crystal  symmetry  theory  result  lab value
KPa2ScP4  R-3m  r²SCAN  D$_{calc}$ 5.83 g/cm³; cohesive energy E$_c$ 5.18 eV atom⁻¹; electronic density of states at the Fermi level N(E$_F$) 0.537 per eV per atom  -
N2 Th1  C2/m  r²SCAN  K$_0$ 138 GPa  -
B1 K2 N2 O4 Y3  R-3m  an estimate of Ce³⁺'s light (PBEsol ΔSCF and a learned potential's force constants)  estimated Ce³⁺ Stokes shift 0.21 eV; estimated PL linewidth of each Ce(III) doublet component at T = 300 K 205 meV  -
Ge1 O6 Pb2  Pbcn  r²SCAN  V/N 12.3 Å³/atom  -
Fe4 Ge5 Mn6 Si1  Amm2  r²SCAN  V/N 13.4 Å³/atom  -
LiNbO3-type MgTiO$_3$  R3c  HSE06  theoretical smallest valence-to-conduction band separation at the same k-point 5.39 eV; D$_{calc}$ 3.94 g/cm³; E$_{compound}$ − E$_{competing}$ phases 24 meV per atom  MgTiO3 (R-3): band gap = 3.7 eV (298 K), density = 3.89 g/cm³
Ba1 Ca3 O13 Sr1 V3  P-3  r2SCAN+U  formation energy from the elements -2.96 eV atom⁻¹  -
Ho2Ni12As7  P-6  r²SCAN  formation energy from the elements -0.56 eV atom⁻¹  -